DFT results

Formula; Space group; System; Functional; Remark; Result; measured
GdY; R-3m; -; GGA-PBE; not the ground state; "calculated density 6.302 g/cc; average nearest-neighbor distance 3.579 Å; unit-cell edge length a 3.580 Å; unit-cell edge length c 17.54 Å; average of the 12 shortest interatomic distances from the Gd site 3.579 Å"; -
HfTa3C2N2; P3m1; under uniaxial strain of -2.4% in the [0001] direction; SevenNet-l3i5 (machine-learned potential); -; mean atomic volume 11.6 Å³ per atom; -
BeZn2SSe2; P3m1; -; r2SCAN+D3(BJ); doubtful: it includes the strain energy of another functional's geometry; formation energy from the elements -0.87 eV atom⁻¹; -
α-cristobalite silica; -; -; Vashishta (force field); -; mean atomic volume 13.5 Å³ per atom; volume 14.35 Å³/atom (diffraction)